First-principles data

When In5BN6 (#157) is calculated with r²SCAN, the ρ_calc is 6.881 g/cc, the average nearest-neighbor distance is 1.912 Å, the lattice constant a is 5.861 Å, the length of lattice vector c is 5.426 Å and the mean bond length between the B site and its 4 nearest neighbours is 1.635 Å.
We ran GGA-PBE on WSiC2 (#156) and found that its atomic volume is 11.7 Å³ per atom.
We ran GFN1-xTB (tight binding) on W4S5Se3 (#6) (biaxially strained by +3% in the (001) plane, cell otherwise fixed) (remark: doubtful: it relaxed to a cell whose proportions differ from the given one's by over 8%) and found that its electron band mass is 0.58 m_0.
We ran r²SCAN on La2RuGaO6 (#123) and found that its density of electronic states g(E) within roughly 0.2 eV on either side of the Fermi level is 0.172 states/eV per atom, its spin polarisation in the vicinity of the Fermi level is -90.72 % and its max. atomic spin moment ms is 0.762 μB.
We ran GGA-PBEsol on NiAgCu2 (#11) (biaxially strained by -3% in the (010) plane, cell otherwise fixed) and found that its theoretical band-gap energy is 0.00 eV.
We ran r²SCAN on Cs2MnSe2 (#72) (lattice parameters set to Cs2MnTe2 values) and found that its net magnetic moment μ is 1.00 μ_B/atom.
When CuPt-ordered In2PAs ((10-10) biaxial strain, ε = +1.5%) is calculated with r²SCAN, the atomic volume is 27.6 Å³ per atom.
We ran GGA-PBEsol on PdNiSi (#189) and found that its lattice constant a is 6.094 Å, its length of lattice vector c is 3.445 Å, its ρ_calc is 8.689 g/cc, its average nearest-neighbor distance is 2.355 Å, its shortest center-to-vertex distance in the Pd coordination polyhedron is 2.439 Å and its d_max from Pd to its first coordination shell is 2.745 Å.
We ran GGA-PBEsol on TaSi2CGe2 (P3m1) (at 3 GPa) (remark: doubtful: the cells may differ in a second way, such as a distortion that only some of them made, so their differences needn't come from the stated change) and found that its density of electronic states g(E) within roughly 0.2 eV on either side of the Fermi level is 0.329 states/eV per atom.
When ScInCd2Al2O8 (#6) (pressure: 3 GPa) is calculated with GGA-PBE, the lattice constant a is 5.752 Å, the unit-cell parameter b is 3.309 Å, the length of lattice vector c is 9.164 Å, the ρ_calc is 5.524 g/cc and the average nearest-neighbor distance is 1.989 Å.
When TaNbW2Al12 (#47) is calculated with BLYP (remark: doubtful: it includes the strain energy of another functional's geometry), the enthalpy of formation is -0.21 eV per atom.
As measured, MoSSe (Janus 1H monolayer, P3m1) has an optical gap of 1.75 eV (monolayer, 77 K, photoluminescence). We ran HSE06@PBE on MoSSe (#186) and found that its theoretical band-gap energy is 1.13 eV.